Computed values

Compound	Symmetry	System	Theory	Average volume per atom [Å³ per atom]	experiment
SbSeBr (antimony selenide bromide)	P3m1	-	rVV10	30.5	-
titanium aluminum boride Ti3AlB	Pm-3m	-	PBEsol	15.1	-
ordered Mg0.5Cd0.5GeAs2	I-4	-	SCAN	24.8	-
Ta2Se5	C2/m	-	MS-PBEl	35.9	-
Ta2AuAl	P4/mmm	-	r2SCAN	16.8	-
ordered Hg0.25Zn0.75Se0.5Te0.5	P3m1	-1.5% uniaxial strain along [11-20]	Stillinger-Weber (force field)	26.4	-
C1 P3 Zr4	Pm-3m	-	r2SCAN	17.2	-
As2 Ca1 Si1	I-42d	-	LDA	22.8	-
intermetallic CuAuMg6Zn4	Imm2	-	SOGGA	16.7	-
intermetallic W2RuPt	P4/mmm	-	MS-B86bl	14.8	-
kotulskite (PdTe)	P63/mmc	+0.5% biaxial strain in the (0001) plane	N12	21.0	unstrained PdTe (P63/mmc): volume = 21.17 Å³/atom (diffraction)
Bi3 Cs2 K2 Mg4 Sb1	I4mm	-	r2SCANh	36.3	-
intermetallic GdPt5Al2	I4/mmm	-	HSE06	15.9	-
intermetallic CaLaAuZn	F-43m	-	HSE06	25.7	-
Ca1 Ga1 In1 S2 Te2	P1	-	r2SCAN	30.2	-
Ag1 Ba1 Cu1 S3 Se1 Sn1	P1	-	PET-MAD-S 1.6 (machine-learned potential)	25.4	-
PbO2 (lead(IV) oxide)	C2/m	-	N12	15.0	PbO2 (P42/mnm): volume = 13.88 Å³/atom (diffraction)
PtSiS	Pca21	-	PBEsol	16.0	-
intermetallic LaPt4Al3	R-3m	+0.75% biaxial strain in the (11-20) plane	PBEsol	17.5	-
intermetallic W2Ru	Cmmm	-	r2SCAN	15.3	-
sodium niobium sulfide NaNbS2	P-6m2	-	HSE03	17.7	NaNbS2 (P63/mmc): volume = 17.81 Å³/atom (diffraction)
KLuO2	R-3m	-	B3LYP	15.8	-
Tl2ThSnS4	P2/m	-	HSE06	28.3	-
hafnium nickel silicide HfNi2Si2	I4/mmm	at 20 GPa	LDA	11.9	-
Cd5S3SeTe	R3m	-	r2SCAN	27.9	-
cesium sodium indium hydride Cs2NaInH6	Fm-3m	-	PET-MAD-S 1.6 (machine-learned potential)	17.5	-
intermetallic CaAl3Zn	I4mm	-	PBEsol	19.4	-
francium indium sulfide FrInS2	C2/c	-	MS1	37.8	-
GaPO4 (gallium orthophosphate)	I-4	+1.5% uniaxial strain along [110]	r2SCAN	15.1	unstrained GaPO4 (P3121): volume = 12.60 Å³/atom (173 K, diffraction)
BaNb2O6 (barium metaniobate)	C2/m	-	PBEsol	15.4	BaNb2O6 (P21/c): volume = 13.86 Å³/atom (diffraction)
WO3	P21/c	-	PBEsol	13.6	WO3 (P4/nmm): volume = 13.83 Å³/atom (diffraction)
Ag2 K1 Rb1 Te4 Zr1	P2	-	PBEsol	33.0	-